crystal & symmetry & system & experimental value & method & remark & result \\
\hline
PoTe & P3221, No. 154 & - & - & HSE06, intrinsic part, bands filled at 300 K & - & spin Hall conductivity in HSE06 -14 ħ/e S/cm; spin Hall conductivity in HSE06 with the spin along its own flow 19 ħ/e S/cm \\
Ta3Rh4In2Sb3 & P-43m & - & - & r²SCAN+rVV10 & - & volume 19.6 Å³ per atom \\
AgUS3 & R-3 & - & - & DFT (r2SCAN) & - & net magnetic moment 0.00 μB per atom \\
LiMo2N3 & R-3m, No. 166 & - & - & DFT (PBEsol) & - & volume 9.4 Å³ per atom \\
La2O2Te & P-3m1 & temperature: 300 & - & DFT (r2SCAN) & - & lattice thermal conductivity in its best direction at 300 K by the Boltzmann equation in r2SCAN 8.89 W/(m K); mean lattice thermal conductivity with one isotope of each element at 300 K by the Boltzmann equation in r2SCAN 8.15 W/(m K); share of the heat-carrying phonons' scattering that is by four-phonon collisions at 300 K by the Boltzmann equation in r2SCAN 6.0 %; free path beyond which half of the heat is carried at 300 K by the Boltzmann equation in r2SCAN 35.2 nm; lattice thermal conductivity along a at 300 K by the Boltzmann equation in r2SCAN 7.59 W/(m K); lattice thermal conductivity along b at 300 K by the Boltzmann equation in r2SCAN 7.59 W/(m K) \\
Tm3S4 & C2/m, No. 12 & - & - & r²SCAN+rVV10, for the best-conducting or the mean polarisation & - & energy of the lowest plasmon for the best-conducting or the mean polarisation 1.73 eV \\
anti-Th3P4-type Pr4As3 & - & - & - & r²SCAN+rVV10 & 4f moments left out & net magnetic moment 0.00 μB per atom \\
TiGe & Cmcm, No. 63 & - & - & DFT (r2SCAN) & - & bulk modulus 134 GPa \\
calcite-type VBO3 & R-3c & - & net moment = 0.362 μB/atom (from static magnetisation) & r²SCAN+U & - & net magnetic moment 0.40 μB per atom \\
CsGaTe2 & P41212, No. 92 & - & CsGaTe2 (C2/c): volume = 38.40 Å³/atom (diffraction) & r²SCAN+rVV10 & - & volume 39.0 Å³ per atom \\
Pb5Bi4Ge2Te13 & P-1, No. 2 & - & - & r²SCAN+rVV10 & - & net magnetic moment 0.00 μB per atom \\
VOs3BeB7 & P63mc, No. 186 & - & - & DFT (r2SCAN) & - & formation energy -0.30 eV per atom \\
Li3(O2)2 & P-6m2, No. 187 & - & - & hybrid DFT (HSE06) & - & computed least direct gap 0.91 eV \\
Cu2Ga2Se3S & C2, No. 5 & - & - & Boltzmann equation in r²SCAN & - & share of the lattice thermal conductivity that is tunnelling between modes at 300 K by the Boltzmann equation in r2SCAN 1.42 %; ratio of the best direction's lattice thermal conductivity to the worst's at 300 K by the Boltzmann equation in r2SCAN 1.11; lattice thermal conductivity in its worst direction at 300 K by the Boltzmann equation in r2SCAN 6.71 W/(m K); mean width of the phonons, as a share of their frequency, at 300 K by the Boltzmann equation in r2SCAN 2.14 %; mean lattice thermal conductivity at 300 K by the Boltzmann equation in r2SCAN 7.00 W/(m K) \\
BaLu2PdO5 & Pnma, No. 62 & - & - & DFT (r2SCAN) & - & volume 13.8 Å³ per atom \\
Y2InTe4 & R3m, No. 160 & non-spin-polarized & - & vdW-DF3-opt2 & - & computed band gap 0.00 eV \\
ZrNi2Al4Si & I4/mmm, No. 139 & - & - & r²SCAN+rVV10 & - & bulk modulus 137 GPa \\
CaNb2O6 & P-3, No. 147 & - & - & DFT (r2SCAN) & - & net magnetic moment 0.00 μB per atom \\
CsGaP2 & P21/c & - & - & DFT (r2SCAN) & - & formation energy -0.56 eV per atom \\
MgAl2Te4 & Pmm2, No. 25 & temperature: 300 & - & r²SCAN+rVV10 & - & lattice thermal conductivity in its best direction at 300 K by the Boltzmann equation in r2SCAN 9.47 W/(m K); mean lattice thermal conductivity with one isotope of each element at 300 K by the Boltzmann equation in r2SCAN 6.56 W/(m K); share of the heat-carrying phonons' scattering that is by four-phonon collisions at 300 K by the Boltzmann equation in r2SCAN 14.0 %; free path beyond which half of the heat is carried at 300 K by the Boltzmann equation in r2SCAN 37.7 nm; lattice thermal conductivity along a at 300 K by the Boltzmann equation in r2SCAN 9.47 W/(m K); lattice thermal conductivity along b at 300 K by the Boltzmann equation in r2SCAN 6.71 W/(m K) \\
VRuRh5Ir & Immm, No. 71 & - & - & DFT (r2SCAN) & - & largest atomic moment 0.73 μB; magnetisation 0.08 T; size of the spin polarisation at Fermi level 2 %; lead of parallel spins over the best other order 8 meV per magnetic atom \\
CsAlSn4Ge & Fdd2, No. 43 & - & - & DFT (r2SCAN) & - & formation energy -0.09 eV per atom \\
Mo3S4 & R-3 & - & - & r²SCAN+rVV10 & - & shear modulus 31 GPa; Young's modulus 82 GPa \\
GaSe & I4/mcm, No. 140 & - & - & r²SCANh & - & net magnetic moment 0.00 μB per atom \\